When SbAlSeTe2 (space group R3m) is calculated with PBE+D3(BJ), the formation energy per atom is -0.32 eV/atom.
When silver ferrite (AgFeO$_{2}$) (space group R-3m) is calculated with PBEsol, the magnetic moment per atom is 0.26 μB/atom.
We ran r2SCAN+D3(BJ) on epsilon-indium monoselenide (+2% biaxial strain parallel to (0001)) and found that its calculated band gap E$_{g}$ is 0.34 eV. In experiments on unstrained InSe (P-6m2), the band gap is 1.31 eV (4 K, near-band-edge photoluminescence peak).
When As1 Mn2 P2 (space group P6$_{3}$/mmc) ((11-20) biaxial strain, ε$_{∥}$ = +2.25%, ε$_{⊥}$ = 0) is calculated with rev-vdW-DF2, the average nearest-neighbor distance is 2.311 Å, the smallest first-neighbour distance of arsenic is 2.487 Å and the distance from As to its farthest first-shell neighbor is 2.507 Å.
When SrCaZr2O6 (space group P4/mmm) is calculated with LDA, the volumetric mass density is 4.940 g/cm^3, the average nearest-neighbor distance is 2.212 Å, the a-axis length is 5.780 Å, the lattice constant c is 4.086 Å and the average nearest-neighbor distance at the 6-coordinate Zr site is 2.043 Å.
When C2S (Ca$_{2}$SiO$_{4}$) (space group P6$_{3}$mc) is calculated with r2SCAN, the volumetric mass density is 2.958 g/cm^3, the average nearest-neighbor distance is 1.774 Å, the a-axis length is 5.452 Å, the lattice constant c is 7.513 Å and the closest interatomic contact involving calcium is 2.021 Å. In experiments on Ca2SiO4 (P63mc), the density is 3.053 g/cm³ (α, single crystal, single-crystal diffraction) and a = 5.419, c = 7.023 Å (α).
We ran PBEsol on matlockite-type SrFBr (space group P4/nmm) and found that its ε(0) is 9.0.
When Re1 S1 Se1 (space group P6$_{3}$mc) is calculated with PBE+D3(BJ), the density of states within about 0.2 eV of the Fermi energy is 0.719 states/eV per atom.
When Nb1 S4 Se4 W3 (space group P3m1) is calculated with PBE+D3(BJ), the formation energy per atom is -0.80 eV/atom.
When Hf4ZrN5 (space group R-3m) (at 6 GPa) is calculated with PBEsol, the (V − V$_{0}$)/V$_{0}$ is -1.987 %.
We ran LDA on titanium arsenide (TiAs) (space group P6$_{3}$/mmc) (initial symmetry P63/mmc) and found that its atomic volume is 16.4 Å³/atom.
We ran r2SCAN on Al1 Ga2 Lu1 O6 (space group R3) (remark: doubtful: it includes the strain energy of another functional's geometry) and found that its formation energy per atom is -2.86 eV/atom.
When a free-standing 2D crystal of boron nitride (BN) is calculated with HSEsol, the electron affinity is 0.92 eV.
When Al2 Zn1 (space group P-3m1) is calculated with WC, the density of states within about 0.2 eV of the Fermi energy is 0.354 states/eV per atom and the average Fermi velocity is 12.81 10⁵ m/s.
We ran r2SCAN+D3(BJ) on Hf1 S4 Sn1 (space group P-3m1) (uniaxially strained by -1.6% along [11-20]) and found that its mean ε$_{trans}$ is 0.346 %.
We ran PBEsol on Cd4 S1 Se1 Te2 (space group Cm) and found that its a-axis length is 14.63 Å, its cell length b is 4.400 Å, its lattice constant c is 7.624 Å, its volumetric mass density is 5.608 g/cm^3, its average nearest-neighbor distance is 2.626 Å and its angle β between the conventional lattice vectors a and c is 100.0 degrees.
When Sn4Ge3Si3 (space group R3m) (+5.4% shear strain between [11-20] and [0001]) is calculated with revTPSS, the density of states within about 0.2 eV of the Fermi energy is 0.124 states/eV per atom.
We ran EAM (force field) on Co6 Pd1 (space group P-3m1) and found that its atomic volume is 11.8 Å³/atom.
We ran PBE on Al2TaNbO8 (space group Pnc2) (remark: doubtful: it includes the strain energy of another functional's geometry) and found that its formation energy per atom is -2.83 eV/atom.
When Hf1 S6 Sn2 (space group P-3m1) (-3% biaxial strain parallel to (0001)) is calculated with PBEsol, the calculated lowest direct band-gap energy E$_{dir}$ is 1.429 eV.
When silver diphosphide (AgP$_{2}$) (space group P2$_{1}$/c) (shear strain of +4.5% between the [001] and [010] directions) is calculated with optB88-vdW, the calculated lowest direct band-gap energy E$_{dir}$ is 0.648 eV.
When ScCrGe2 (space group Cmcm) is calculated with PET-OMat-S (machine-learned potential), the atomic volume is 18.1 Å³/atom.
We ran PBE on Ga2 Pd1 Pt1 (space group P4/mmm) and found that its softest optical mode frequency at q = 0 (negative if unstable) is 28.08 1/cm.
When TaMoSe4 (space group Pm) is calculated with LDA (remark: doubtful: it includes the strain energy of another functional's geometry), the formation energy per atom is -0.77 eV/atom.